TaTi5O12 (space group C2/m), neutral O vacancy (site 2 of 5), 36-atom cell by HISS (remark: doubtful: the run may have ended in a false, metastable or unconverged electronic or spin state) => density of states within about 0.4 eV of the Fermi energy 0.273 states/eV per atom
tetragonal CuBS2 (space group I-42d), Ge_{Cu}, on 1 of 8 sublattice sites by PET-OMat-S (machine-learned potential) => energy of substitution 3.0 eV
hexagonal barium palladium oxide BaPdO3 (space group P6_3mc) by PBEsol (remark: doubtful) => reciprocal of the direction-averaged inverse hole effective mass 3.163 mₑ
monoclinic ordered Ba2.5Sr2.5Mg (space group C2/m), Vac_{Sr} (q = 0) (12-fold site), 36 atoms per supercell, pure elements as reference by mBEEF (remark: doubtful: it includes the strain energy of another functional's geometry) => formation enthalpy 0.9 eV
rhombohedral ordered ZnS0.125Te0.875 (space group R3m), Vac_{Te} (q = 0) (site 4 of 7), 48 atoms per supercell, pure elements as reference by HSE06 (remark: doubtful: the cells may differ in a second way, such as a distortion that only some of them made, so their differences needn't come from the stated change) => formation enthalpy 3.5 eV
(0001) rhombohedral intermetallic Rh2Cu2Zn3 surface (space group R-3m), film thickness 6.0 Å by r2SCAN => mean distance to the closest neighbouring atom 2.438 Å, slab thickness d between the centres of the outermost atoms 4.734 Å, smallest interatomic separation 2.367 Å
trigonal potassium zirconium niobium oxide K3ZrNb2O9 (space group P-3m1), Vac_{K} (q = 0) (site 1 of 2), 30 atoms per supercell, pure elements as reference by HSE06 (remark: doubtful: it includes the strain energy of another functional's geometry) => formation enthalpy 5.5 eV
TiNb4Mo5 (space group P4/mmm) by PET-OMAD-S (machine-learned potential) (remark: without LO-TO splitting) => highest optical phonon frequency at Γ 268 cm^-1
TaFeGe (space group Pnma), (010) surface, 5.7 Å film by PBEsol => mean distance to the closest neighbouring atom 2.421 Å, slab thickness d between the centres of the outermost atoms 4.360 Å, smallest interatomic separation 2.366 Å
(100) tetragonal ThPt2B2C surface (space group I4/mmm), film thickness 3.8 Å by PBEsol => work function φ 4.5 eV
(100) orthorhombic intermetallic Ca2MgPd2 surface (space group Immm), film thickness 10.8 Å by SCAN+rVV10 (remark: doubtful: it includes the strain energy of another functional's geometry) => specific surface energy 1.1 J m-2
tetragonal vanadium platinum germanide VPt7Ge2 (space group I4/mmm), W_{V}, on 1 of 5 sublattice sites by PBEsol => energy of substitution 0.7 eV
rhombohedral intermetallic Y3Pd2 (space group R-3), Sc_{Y} (10-fold site), on 1 of 18 sublattice sites by optB88-vdW (remark: doubtful: it includes the strain energy of another functional's geometry) => energy of substitution 0.1 eV
(111) cubic barium magnesium hydride Ba2MgH6 surface (space group Fm-3m), film thickness 4.6 Å by r2SCAN => specific surface energy 0.3 J m-2
tetragonal intermetallic Ta4RhCo (space group P4/mcc), Fe_{Co}, on 1 of 4 sublattice sites by r2SCAN+rVV10 => density of states within about 0.4 eV of the Fermi energy 0.817 states/eV per atom
hexagonal intermetallic PdAu3Cu2In3 (space group P-62m), B_{i} (q = 0), 27-atom supercell by PBEsol => density of states within about 0.4 eV of the Fermi energy 0.283 states/eV per atom
VCo3 (space group R-3m) by PET-OMat-S (machine-learned potential) => volume 11 Å^3/atom; vs experimental value: VCo3 (P6/mmm): volume 11.21 Å³/atom (diffraction)
ilmenite-type LN, Ba_{Nb}, on 1 of 8 sublattice sites by SOGGA => total magnetization of the cell 3 μB, maximum site-projected spin moment 0.465 μB
(100) orthorhombic intermetallic CaZn2GaAl surface (space group Imm2), film thickness 12.2 Å by optB86b-vdW (remark: doubtful) => density of states within about 0.2 eV of the Fermi energy 0.421 states/eV per atom
orthorhombic strontium zirconium oxide (space group Pmc2_1) by LDA => volume 13 Å^3/atom; vs experimental value: SrZrO3 (Pnma): volume 13.79 Å³/atom (diffraction)
NaLiO2 (space group P63/mmc), (11-20) surface, 8.2 Å film by HISS => electron affinity χ 0.8 eV
(101) tetragonal intermetallic CoIn2 surface (space group I4/mcm), film thickness 4.2 Å by PBEsol+DMFT => long-time d-shell moment in the paramagnet (maximum over sites) 0.295 μB, largest equal-time local magnetic moment of any d shell 1.457 μB
NaCdAs (space group Pnma), (001) surface, 8.0 Å film by WC => electron affinity χ 2.8 eV
(001) orthorhombic zirconium molybdenum silicide Zr2MoSi6 surface (space group C222), film thickness 20.0 Å by HISS+SOC => calculated Eg 0.0 eV
orthorhombic Cs2PdTeSe (space group Pmc2_1) by PBEsol => bulk elastic modulus 25 GPa
La2GaTe (space group R-3m), (11-20) surface, 4.3 Å film by r2SCAN+SOC (remark: doubtful: it includes the strain energy of another functional's geometry) => specific surface energy 0.8 J m-2
Cr5Fe3 (space group Cmmm) by r2SCAN+rVV10 => magnetic moment per atom 0.9 Bohr magnetons per atom
monoclinic gallium vanadium oxide Ga4VO8 (space group C2/m), Co_{Ga} (4-fold site), on 1 of 8 sublattice sites by r2SCAN50 => calculated HOMO-LUMO gap 5.531 eV, total magnetization of the cell 4 μB, maximum site-projected spin moment 2.642 μB
6H-zinc(II) sulfide, Ge_{S} (site 1 of 3), on 1 of 24 sublattice sites by optPBE-vdW (remark: doubtful: the moment doesn't fit the electron count, so bands are partly filled on this k-mesh) => total magnetization of the cell 0.629 μB, maximum site-projected spin moment 0.165 μB
rhombohedral Ba2Pt6GeAs (space group R-3m) by PBEsol => density of states within about 0.2 eV of the Fermi energy 0.424 states/eV per atom, Hill shear modulus 30.55 GPa, Young's modulus (Voigt–Reuss–Hill average) 84.55 GPa, elastic stiffness coefficient c11 184.3 GPa, elastic stiffness coefficient c12 96.57 GPa, elastic stiffness coefficient c13 93.54 GPa
(100) tetragonal intermetallic ZrTiPd surface (space group P4/nmm), film thickness 7.9 Å by PBEsol => specific surface energy 2.2 J m-2
(110) monoclinic thallium mercury bromide Tl2HgBr4 surface (space group C2/m), film thickness 8.4 Å by AM05 => specific surface energy 0.1 J m-2